Calculated properties

θ-Al2Cu / PBEsol / mean atomic volume 14.4 Å³/atom [lab value: volume 14.96 Å³/atom (diffraction)]
W2TaSi2C5 in P3m1 / HSE12 / mean atomic volume 11.9 Å³/atom
orthorhombic CaPtGe in Imm2 / HSEsol / mean atomic volume 19.2 Å³/atom [lab value: CaPtGe (Pnma): volume 19.59 Å³/atom (diffraction)]
HfV3S6 in R-3 / r2SCAN / mean atomic volume 19.5 Å³/atom
orthorhombic AgBSSe in I212121 / PET-OMat-S (machine-learned potential) / mean atomic volume 17.8 Å³/atom
monoclinic PbCd3Se2Te2 in Cm / rev-vdW-DF2 / mean atomic volume 33.9 Å³/atom
tetragonal NiAuAgIn in I-4m2 / HISS / mean atomic volume 16.3 Å³/atom
tetragonal LiGaSnS4 in I-4 / r2SCAN / mean atomic volume 23.5 Å³/atom
tetragonal Zr4Ta4Si3Ge in I4mm / PET-OMat-S (machine-learned potential) / mean atomic volume 18.4 Å³/atom
triclinic SbI3Br2Cl6 in P-1 / CHGNet 0.3.0+D3(BJ) (machine-learned potential) / mean atomic volume 33.6 Å³/atom
InBi5S2Se2Te5 in Cm / r²SCAN+D3(BJ) / mean atomic volume 31.7 Å³/atom
tetragonal TiIrPt2 in P4/mmm / SCAN / mean atomic volume 14.2 Å³/atom
TiNbW2N4 in Amm2 / HSE06 / mean atomic volume 10.0 Å³/atom
triclinic Mg2Cd2Se2TeS in P1 / r2SCAN / mean atomic volume 28.1 Å³/atom
tetragonal YZnIn2 in P4/mmm / AM05 / mean atomic volume 21.7 Å³/atom
trigonal MoW2AlN4 in P3m1 / PBEsol / mean atomic volume 11.3 Å³/atom